AgMg2AlTe4 [I-42m]; hybrid DFT (HSE06); lattice thermal conductivity in its best direction at 300 K by the Boltzmann equation in HSE06: 3.13 W/(m K)
Mo2O3 [R-3c], temperature: 300; hybrid DFT (HSE06) (remark: without scattering by spins, k-mesh untested); lattice thermal conductivity in its best direction at 300 K by the Boltzmann equation in HSE06: 14.52 W/(m K); mean lattice thermal conductivity with one isotope of each element at 300 K by the Boltzmann equation in HSE06: 7.87 W/(m K); lattice thermal conductivity along a at 300 K by the Boltzmann equation in HSE06: 4.28 W/(m K); lattice thermal conductivity along b at 300 K by the Boltzmann equation in HSE06: 4.28 W/(m K); lattice thermal conductivity along c at 300 K by the Boltzmann equation in HSE06: 14.52 W/(m K)
SrMg2F6 [P-31m], temperature: 300; hybrid DFT (HSE06); lattice thermal conductivity in its best direction at 300 K by the Boltzmann equation in HSE06: 6.28 W/(m K); mean lattice thermal conductivity with one isotope of each element at 300 K by the Boltzmann equation in HSE06: 5.69 W/(m K); share of the heat-carrying phonons' scattering that is by four-phonon collisions at 300 K by the Boltzmann equation in HSE06: 7.0 %; free path beyond which half of the heat is carried at 300 K by the Boltzmann equation in HSE06: 21.8 nm; lattice thermal conductivity along a at 300 K by the Boltzmann equation in HSE06: 6.28 W/(m K); lattice thermal conductivity along b at 300 K by the Boltzmann equation in HSE06: 6.28 W/(m K)
carlfriesite (CaTe3O8); hybrid DFT (HSE06); lattice thermal conductivity in its best direction at 300 K by the Boltzmann equation in HSE06: 6.02 W/(m K)
Zn4Te3S [P-43m]; hybrid DFT (HSE06); lattice thermal conductivity in its best direction at 300 K by the Boltzmann equation in HSE06: 10.11 W/(m K)
BaGa2SiS6 [P1]; hybrid DFT (HSE06); lattice thermal conductivity in its best direction at 300 K by the Boltzmann equation in HSE06: 0.90 W/(m K); rise in the lattice thermal conductivity in HSE06 at 300 K with one isotope of each element: 2.33 %
CuIn2AsS2 [I-4m2]; hybrid DFT (HSE06); lattice thermal conductivity in its best direction at 300 K by the Boltzmann equation in HSE06: 6.95 W/(m K)
Sb2S3 [P21/c], temperature: 300; HSE06+D3; lattice thermal conductivity in its best direction at 300 K by the Boltzmann equation in HSE06: 3.26 W/(m K); mean lattice thermal conductivity with one isotope of each element at 300 K by the Boltzmann equation in HSE06: 2.27 W/(m K); share of the heat-carrying phonons' scattering that is by four-phonon collisions at 300 K by the Boltzmann equation in HSE06: 8.4 %; free path beyond which half of the heat is carried at 300 K by the Boltzmann equation in HSE06: 25.0 nm; lattice thermal conductivity along a at 300 K by the Boltzmann equation in HSE06: 2.45 W/(m K); lattice thermal conductivity along b at 300 K by the Boltzmann equation in HSE06: 1.05 W/(m K) [measured: Sb2S3 (Pnma): thermal conductivity = 1.3 W/(m K) (300 K)]
NiHfBr6 [R3], temperature: 300; HSE06+D3 (remark: without scattering by spins); lattice thermal conductivity in its best direction at 300 K by the Boltzmann equation in HSE06: 1.91 W/(m K); mean lattice thermal conductivity with one isotope of each element at 300 K by the Boltzmann equation in HSE06: 1.48 W/(m K); lattice thermal conductivity along a at 300 K by the Boltzmann equation in HSE06: 1.91 W/(m K); lattice thermal conductivity along b at 300 K by the Boltzmann equation in HSE06: 1.91 W/(m K); lattice thermal conductivity along c at 300 K by the Boltzmann equation in HSE06: 0.60 W/(m K)
alpha-Mg2V2O7; hybrid DFT (HSE06); lattice thermal conductivity in its best direction at 300 K by the Boltzmann equation in HSE06: 6.44 W/(m K)
orthorhombic MgGeN2 [Pna21]; hybrid DFT (HSE06); lattice thermal conductivity in its best direction at 300 K by the Boltzmann equation in HSE06: 69.63 W/(m K)
Mg2InSbN4 [Pmn21]; hybrid DFT (HSE06); lattice thermal conductivity in its best direction at 300 K by the Boltzmann equation in HSE06: 62.55 W/(m K)
TlCuHfSe3 [Cmcm]; hybrid DFT (HSE06); lattice thermal conductivity in its best direction at 300 K by the Boltzmann equation in HSE06: 1.13 W/(m K)
Na2Ti6O13 [C2/m]; hybrid DFT (HSE06); lattice thermal conductivity in its best direction at 300 K by the Boltzmann equation in HSE06: 2.69 W/(m K)
La3GaO6 [Cmc21]; hybrid DFT (HSE06); lattice thermal conductivity in its best direction at 300 K by the Boltzmann equation in HSE06: 3.55 W/(m K)
orthorhombic Cu3AsS4; hybrid DFT (HSE06); lattice thermal conductivity in its best direction at 300 K by the Boltzmann equation in HSE06: 4.35 W/(m K)